Calculated properties

- LaNbS4 in Cm, at 2 GPa: PBE+D3(BJ) calculated VBM–CBM gap 0.0 eV
- HgCdS2 in #156, cell parameters taken from HgZnS2: HSE06@PBE calculated VBM–CBM gap 1.4 eV
- CuAlO2 in #194, cell parameters taken from CuGaO2: PW91 calculated VBM–CBM gap 1.7 eV
- VW3S2Se6 in #6: GFN1-xTB (tight binding) calculated VBM–CBM gap 0.0 eV
- SrB6 in #221: revPBE+U calculated VBM–CBM gap 0.0 eV; vs lab value: band gap 1.0 eV (cubic hexaboride (CaB6 type), 20 K, ARPES)
- 3C-SiC in #216, (001) in-plane biaxial strain of +1%: GW (G₀W₀@PBE) calculated VBM–CBM gap 2.0 eV; vs lab value: unstrained SiC (3C, F-43m): band gap 2.36 eV (approximate)
- Ba4AlGa3Si4H4 in #156: HSE06 hybrid DFT calculated VBM–CBM gap 0.9 eV
- Li4Mn3NiO8 in #166: WC (remark: not the ground state) calculated VBM–CBM gap 0.0 eV
- In2GaAlO6 in Cm, +3% biaxial strain in the (001) plane: HSE06+D4 calculated VBM–CBM gap 2.7 eV
- GaN, uniaxial [11-20] strain of +1.5%, laterally clamped: HSE06@PBE calculated VBM–CBM gap 3.1 eV; vs lab value: unstrained GaN (P63mc): band gap 3.4 eV (bulk)
- K5AgSe3 in #189, (0001) in-plane biaxial strain of +1.5%: HSE06@PBE calculated VBM–CBM gap 1.9 eV
- MgCNi3 in #221, (001) in-plane biaxial strain of -0.8%: SCAN calculated VBM–CBM gap 0.0 eV; vs lab value: unstrained MgCNi3 (perovskite, Pm-3m): band gap 0 eV (a metal, no gap)
- Cs3Bi in Fm-3m, on the lattice of Cs3Sb: DFT-LDA calculated VBM–CBM gap 0.7 eV; vs lab value: unstrained Cs3Bi (β, Fm-3m): band gap 0.55 eV
- Na2NbNO6 in R32: HSE06@PBE calculated VBM–CBM gap 3.7 eV
- Zn4S3Te in P3m1: HSE06 hybrid DFT calculated VBM–CBM gap 1.0 eV
- Ge2SbS2I3 in #63, at p = 0.5 GPa: HSE06@PBE calculated VBM–CBM gap 1.4 eV